Q: What does r2SCAN+rVV10 give for Cu₆Si (space group R3̄m)?
A: The atomic volume is 11.4 Å³ per atom.

Q: What does HISS give for IrCoZn₆ (space group Pmm2)?
A: The atomic volume is 13.2 Å³ per atom.

Q: What does DFT-PBEsol give for ordered Hf₀.₅Zr₀.₅OSe (space group Pmm2) (pressurized to 5 GPa)?
A: The atomic volume is 18.7 Å³ per atom.

Task: estimate the DFT-PBEsol result for K₂SnAs₂ (space group Ibam) (uniaxial strain ε = -0.8% along [010]).
Answer: atomic volume 33.2 Å³ per atom

Task: estimate the SevenNet-0 (machine-learned potential) result for Cu3Au-type VPt₃.
Answer: atomic volume 15.1 Å³ per atom
Experiment gives it a volume of 14.59 Å³/atom (diffraction).

Q: What does PET-MAD-S 1.6 (machine-learned potential) give for MgSn₂Sb₂ (space group Cmc2₁)?
A: The atomic volume is 28.9 Å³ per atom.

Q: What does DFT-r2SCAN give for LiGa₃ (space group Cmmm)?
A: The atomic volume is 16.4 Å³ per atom.

Q: What does SevenNet-0 (machine-learned potential) give for Ru₆Al₂GaB₆ (space group C2/m) (remark: doubtful: it relaxed to a cell whose proportions differ from the given one's by over 8%)?
A: The atomic volume is 10.6 Å³ per atom.

Task: estimate the MACE-MPA-0 (machine-learned potential) result for Sc3RhCo2 (space group I4/mmm).
Answer: atomic volume 15.8 Å³ per atom

Task: estimate the DFT-r2SCAN result for Li₇Mg₅Ni₄Ag₂ (space group Cm) (-0.5% (001) biaxial strain).
Answer: atomic volume 14.9 Å³ per atom

Task: estimate the GFN1-xTB (tight binding) result for TiMo₂TaS₈ (space group P6̄m2) (uniaxial strain ε = +0.8% along [11̄00]) (remark: doubtful: it relaxed to a cell whose proportions differ from the given one's by over 8%).
Answer: atomic volume 17.5 Å³ per atom

Q: What does PET-OMAD-S (machine-learned potential) give for Ge₆SSe₃Te₂ (space group P3m1)?
A: The atomic volume is 22.8 Å³ per atom.

Task: estimate the DFT-PBEsol result for PdGe₄ (space group P3₁21).
Answer: atomic volume 17.8 Å³ per atom

Task: estimate the MS2 result for rhombohedral perovskite LaCoO₃ (-1% (0001) biaxial strain).
Answer: atomic volume 10.8 Å³ per atom
When unstrained LaCoO3 (Pm-3m) is measured, the volume is 11.15 Å³/atom (diffraction).

Q: What does DFT-PBEsol give for Ti₂V₂Si₂C (space group Cm) (pressurized to 12 GPa)?
A: The atomic volume is 12.2 Å³ per atom.

Task: estimate the PET-MAD-S 1.6 (machine-learned potential) result for Ni₃C (space group P6₃22) (+1.5% (101̄0) biaxial strain).
Answer: atomic volume 9.7 Å³ per atom